In the lab, unstrained AgZn (Pm-3m) shows a volume of 15.72 Å³/atom (diffraction). Calculations on β′-AgZn (biaxial ε∥ = -1.5%, (001) plane) with GGA-PBEsol yield a volume of 15.1 Å^3/atom.

With PET-OMat-S (machine-learned potential), we obtain for In₂AlSb₃ (indium aluminum antimonide) (I4̄m2) (biaxial ε∥ = -0.5%, (001) plane) a volume of 34.1 Å^3/atom.

With GGA-PBEsol, we obtain for Cr2MoO9 (Cmmm) a volume of 13.3 Å^3/atom.

In the lab, SrCaSi (Pnma) shows a volume of 30.63 Å³/atom (diffraction). With r²SCAN, we obtain for SrCaSi (Pnma) a volume of 30.4 Å^3/atom.